CuCd2AlTe4 (#121)
functional: GGA-PBEsol
lowest zone-centre optic mode frequency (negative when imaginary): 44.88 cm^-1

ZnHgSSe (#156)
functional: HSE
me*: 0.10 mₑ

CaZnSiGeN4 (#82)
functional: GGA-PBEsol
atomic volume: 11.9 Å³/atom

SrCuMn2F8 (#65)
functional: r²SCAN
remark: doubtful
heat of formation: -2.93 eV atom⁻¹

Ca2FeO3Cl (P4/nmm), -2% biaxial strain in the (001) plane
functional: SevenNet-l3i5 (machine-learned potential)
atomic volume: 15.4 Å³/atom
measured: unstrained Ca2FeO3Cl (P4/nmm): volume 14.44 Å³/atom (diffraction)

Mn3PdNi4 (#25)
functional: r²SCAN
remark: not the ground state
average DOS within approximately ±0.2 eV of the Fermi level: 0.655 states/eV per atom
spin polarization near the Fermi level: -54.56 %
largest atomic spin magnetic moment: 4.022 Bohr magnetons

TiW2Mo4Al (#160), under uniaxial strain of +1% in the [0001] direction
functional: GGA-PBEsol
average DOS within approximately ±0.4 eV of the Fermi level: 0.832 states/eV per atom
strain energy: 1.156 meV atom⁻¹
uniaxial stress σ (positive in tension): 2.601 GPa

KLaHf2O6 (#38), starting from the monoclinic Cm structure
functional: GGA-PBEsol
calculated Eg^dir: 3.707 eV

SiS2-type BeI2
functional: r2SCAN+D3(BJ)
me*: 0.88 mₑ

Ga2Al2N3Sb (#160)
functional: PET-MAD-S 1.6 (machine-learned potential)
remark: doubtful: the cell is unstable against strain in DFT
bulk modulus K: 98 GPa

CH2ClI (#33)
functional: rVV10
hole effective mass (harmonic mean over directions): 2.668 mₑ

Sc4AsSb2Bi (#10), under 1 GPa
functional: SOGGA
average DOS within approximately ±0.2 eV of the Fermi level: 0.194 states/eV per atom

Au2InSn (#160)
functional: optB88-vdW
average DOS within approximately ±0.2 eV of the Fermi level: 0.389 states/eV per atom
average Fermi velocity: 10.35 10⁵ m/s

Sc3CoCu2Al3 (#189)
functional: MS-B86bl
atomic volume: 16.5 Å³/atom

Mg2YAsO6 (R3), R3 order with 54% unlike pairs
functional: AM05
remark: doubtful: it includes the strain energy of another functional's geometry
relative energy vs. the R3 ordering with 100% heteroatomic pairs: -35.35 meV atom⁻¹

Hf3Ga2 (P4/mbm), +3% biaxial strain in the (001) plane
functional: mBEEF
remark: doubtful
strain energy: 7.312 meV atom⁻¹

Ba2IrO6 (#225), under biaxial strain of +1.5% in the (110) plane
functional: GGA-PBEsol
atomic volume: 14.9 Å³/atom

Ti2V2C3 (#160)
functional: SCAN+rVV10
average DOS within approximately ±0.2 eV of the Fermi level: 0.434 states/eV per atom

Hf2Ga3Si (#70)
functional: SevenNet-0 (machine-learned potential)
lowest zone-centre optic mode frequency (negative when imaginary): 37.20 cm^-1

LaScAl4 (#51)
functional: DFT-LDA
average DOS within approximately ±0.4 eV of the Fermi level: 0.567 states/eV per atom

HfSi3C4 (Amm2), Pm order
functional: r²SCAN
calculated band gap: 1.28 eV

MgCoPb (#129)
functional: GGA-PBEsol
elastic tensor component C33: 130.3 GPa
elastic tensor component C44: 9.92 GPa
Poisson's ratio (Voigt–Reuss–Hill average): 0.342

Sb2Te3 (#167), under uniaxial strain of -1% in the [1-100] direction
functional: HSE
calculated Eg^dir: 1.115 eV
strain energy: -32.43 meV atom⁻¹
uniaxial stress σ (positive in tension): 0.506 GPa

Ta4Te5S3 (#8)
functional: HSE
calculated band gap: 0.00 eV

ScGaBr6 (#225)
functional: GGA-PBEsol
Voigt–Reuss–Hill shear modulus: 20.45 GPa
Hill-averaged Young's modulus: 51.75 GPa
elastic tensor component C11: 82.57 GPa
elastic tensor component C12: 13.80 GPa
elastic tensor component C44: 14.24 GPa

ilmenite-type MgGeO3 (#148), under uniaxial strain of -0.5% in the [0001] direction
functional: rigid-ion Morse (force field)
strain energy: 0.212 meV atom⁻¹
uniaxial stress σ (positive in tension): -1.387 GPa

Al2B3N3P2 (#160)
functional: HSE
remark: doubtful: it includes the strain energy of another functional's geometry
heat of formation: -0.41 eV atom⁻¹

hexagonal MoTe2
functional: r2SCAN+rVV10
atomic volume: 25.8 Å³/atom
measured: volume 24.96 Å³/atom (diffraction)

Pb2SnSi3C6 (#1)
functional: SOGGA
average DOS within approximately ±0.4 eV of the Fermi level: 0.157 states/eV per atom

IrSi (P63/mmc)
functional: GGA-PBEsol
heat of formation: -0.54 eV atom⁻¹
measured: IrSi (Pnma): formation enthalpy -134 kJ/mol (298 K)

RbCN (#160)
functional: GGA-PBEsol
me*: 0.85 mₑ

MnFeCo4Ga2 (#123)
functional: DFT-LDA
lowest zone-centre optic mode frequency (negative when imaginary): 112.1 cm^-1